Simulation summary

crystal; space group; case; functional; remark; result; measured
RhPt3Zn4; P4/mmm; -; DFT (LDA); -; D(E) averaged from about 0.2 eV below to about 0.2 eV above EF 0.206 states/eV per atom; -
KNaCu2Te2; P-3m1; -; MACE-MPA-0 (machine-learned potential); -; mean atomic volume 27.4 Å³ per atom; -
TaMoRhPt; Pmmm; -; hybrid DFT (HSE06); -; bulk modulus B0 290 GPa; -
In3Ga2P5; I-4m2; -; AK13; -; average electron effective mass 0.16 m_0; -
Ti6In2O; P-3m1; -; DFT (LDA); -; softest optical mode frequency at q = 0 (negative if unstable) 75.88 cm-1; -
GaAl2P3; P3m1; -1.2% (0001) biaxial strain; DFT-PBEsol; -; mean atomic volume 20.0 Å³ per atom; -
Mg5SSeTe3; R3m; -; DFT (r2SCAN); -; hole effective mass mh* harmonically averaged over directions 0.564 m_0; -
BaSrPb2O6; Imm2; -; hybrid DFT (HSE06); -; formation energy from the elements -1.68 eV per atom; -
SrSiO3; Pm-3m; under an applied pressure of 10 GPa; DFT (r2SCAN); -; "softest optical mode frequency at q = 0 (negative if unstable) 275.1 cm-1; orientationally averaged electronic relative permittivity εr,∞ 3.643; long-wavelength index of refraction (isotropic average) 1.909; signed birefringence (nε − nω) 0.000"; SrSiO3 (monoclinic) at ambient pressure: refractive index 1.599 (at 589 nm, smaller of two listed indices)
At2Cl; C2; -; rVV10; -; bulk modulus B0 15 GPa; -
NTe2O; P-1; -; HSE06+D3(BJ); -; calculated band-gap energy 0.00 eV; -
VSe; P63/mmc; [0001] axis strained uniaxially by +2%; hybrid DFT (HSE06); not the ground state; "maximum local spin moment 2.743 μB; strain energy Es 2.919 meV atom⁻¹; tension-positive uniaxial stress 2.405 GPa"; -
HgAsP; R3m; -; DFT-PBEsol; doubtful; c 21.49 angstrom; -
Zr4InGa; I422; -; PET-OMAD-S (machine-learned potential); -; formation energy from the elements -0.34 eV per atom; -
Ba2ZrPtO6; Fm-3m; -; PET-OMAD-S (machine-learned potential); -; "longitudinal sound velocity vl (polycrystalline) 5.994 km/s; polycrystalline transverse sound velocity 3.335 km/s; Debye temperature (elastic) 463.3 K"; -
Mg2SnGeAs4; I-4; -; DFT-PBEsol; -; mean atomic volume 26.0 Å³ per atom; -
BaZrO3; I4/mcm; +1.5% (001) biaxial strain; hybrid DFT (HSE06); -; calculated band-gap energy 4.68 eV; unstrained BaZrO3 (perovskite, Pm-3m): band gap 5.0 eV (powder, optical spectroscopy)
TiSiO4; Pmc21; -; GW (G0W0 from r²SCAN); -; calculated band-gap energy 4.83 eV; -
Ba2Mg3Zn; R-3m; -; DFT-PBEsol; -; softest optical mode frequency at q = 0 (negative if unstable) 65.02 cm-1; -
D022 VPd3; I4/mmm; [100], [001] shear strain component = +4.5%; PBEsol+SOC; -; "D(E) averaged from about 0.2 eV below to about 0.2 eV above EF 0.857 states/eV per atom; maximum local spin moment 0.489 μB; max. abs. orbital moment on a single atom 0.005 μB"; -
BF2; P21/c; at 1 GPa; HSE06+D3; -; softest optical mode frequency at q = 0 (negative if unstable) 52.46 cm-1; -
La2InSi; Fm-3m; -; WC; doubtful: it includes the strain energy of another functional's geometry; formation energy from the elements -0.44 eV per atom; -
Sc2LuAlO6; R-3; -; r²SCAN+D3(BJ); -; calculated band-gap energy 4.89 eV; -
VTi3C2N2; P4/mmm; -; GFN1-xTB (tight binding); -; "G_VRH 123.1 GPa; aggregate Young's modulus Y (VRH) 317.6 GPa; c11 414.3 GPa; c12 170.9 GPa; c13 166.2 GPa; c33 436.6 GPa"; -